Computed values

According to HSE06, monoclinic ZnCdGa4O8 (zinc cadmium gallium oxide) (No. 12) ([001], [010] shear strain component = +3.6%) has a computed band gap of 2.68 eV.

According to PBEsol, hexagonal Sc3Si (scandium silicide) (No. 194) has a formation energy of -0.44 eV per atom.

According to SevenNet-0 (machine-learned potential), orthorhombic PbGe5 (lead germanide) (No. 44) has a lowest optical phonon at the zone centre (negative if imaginary) of 35.90 cm⁻¹.

At the PET-OMat-S+D3(BJ) (machine-learned potential) level, tetragonal Bi3S3O2 (No. 139) (+2.4% equibiaxial strain in (001)) shows a lowest optical phonon at the zone centre (negative if imaginary) of 10.10 cm⁻¹.

According to MACE-MPA-0 (machine-learned potential), trigonal SrOsRuO6 (strontium osmium ruthenium oxide) (No. 149) has a volume of 14.6 Å³ per atom.

According to r²SCAN, tetragonal ZrTi2N3 (zirconium titanium nitride) (No. 129) has a lattice constant a of 3.100 Å, a lattice constant c of 13.07 Å, a density of 6.051 g/cm³ and a mean distance to the nearest neighbour of 2.105 Å.

At the r²SCAN level, CoMn8 (I4/mmm) (remark: not the ground state; doubtful) shows an elastic constant C33 of 406.1 GPa, an elastic constant C44 of 190.7 GPa, a Poisson's ratio (Hill average) of 0.314, a longitudinal speed of sound in a polycrystal of 7.378 km/s, a transverse speed of sound in a polycrystal of 3.839 km/s and an elastic Debye temperature of 586.3 K.

At the HSE06 level, Be2Zn3S4Se (I-4m2) (+3.6% shear strain between [100] and [001]) shows a computed smallest direct gap of 3.853 eV.

According to HSE06, rhombohedral SrIrGe2 (strontium iridium germanide) (No. 166) (remark: doubtful: it includes the strain energy of another functional's geometry) has a formation energy of -0.56 eV per atom.

According to PBEsol, cubic Fe2InGe (iron indium germanide) (No. 225) (remark: not the ground state) has a lowest optical phonon at the zone centre (negative if imaginary) of 61.75 cm⁻¹.

According to vdW-DF-C09, trigonal Hf3S5Te (No. 157) has a volume of 23.0 Å³ per atom.

According to PBEsol, orthorhombic ZrMo2C (zirconium molybdenum carbide) (No. 65) has a formation energy of -0.23 eV per atom.

According to WC, cubic intermetallic TiAuGa (No. 216) (constrained to the HfAuGa lattice) has a computed smallest direct gap of 0.772 eV.

At the r²SCAN level, tetragonal MgIn2GeN4 (No. 121) shows a mean electron effective mass of 0.14 electron masses.

According to rVV10, hexagonal W3MoS8 (tungsten molybdenum sulfide) (No. 187) has a volume of 18.6 Å³ per atom.

According to PET-OMAD-S+D3(BJ) (machine-learned potential), MgTiRhIn (F-43m) has a bulk modulus of 139 GPa.

At the r²SCAN+SOC level, monoclinic Zr6Al2GaC3 (zirconium aluminum gallium carbide) (No. 12) ((001)-plane biaxial strain: -3%, cell clamped out of plane) shows a density of states within about 0.4 eV of the Fermi level of 0.378 states/eV per atom, an energy relative to the unstrained cell of 34.40 meV/atom and a mean in-plane stress, positive in tension of -11.24 GPa.

Experiment gives HgAl2Se4 (I-4) a volume of 24.99 Å³/atom (diffraction). At the mBEEF level, tetragonal HgAl2Se4 (mercury aluminum selenide) (No. 111) shows a volume of 26.4 Å³ per atom.

At the PBEsol level, cubic CrTiCoSi (chromium titanium cobalt silicide) (No. 216) shows a lowest optical phonon at the zone centre (negative if imaginary) of 246.9 cm⁻¹.

At the r²SCAN level, β-MoB (Cmcm) (+1.6% biaxial strain in the (001) plane, other dimensions held) shows a lowest optical phonon at the zone centre (negative if imaginary) of 177.0 cm⁻¹.

According to r²SCAN+rVV10, TaNi6Si4 (P-6m2) has a volume of 11.6 Å³ per atom.

According to PBEsol, Zn2HfSnO6 (P21/c) has a formation energy of -2.08 eV per atom.

According to PET-MAD-S 1.6 (machine-learned potential), rhombohedral CsAuCl6 (cesium gold chloride) (No. 148) has an elastic constant C11 of 14.18 GPa, an elastic constant C12 of 6.82 GPa, an elastic constant C13 of 4.01 GPa, an elastic constant C33 of 26.29 GPa and an elastic constant C44 of 0.81 GPa.

According to PBEsol, In4GaPSb4 (R3m) has a computed band gap of 0.00 eV.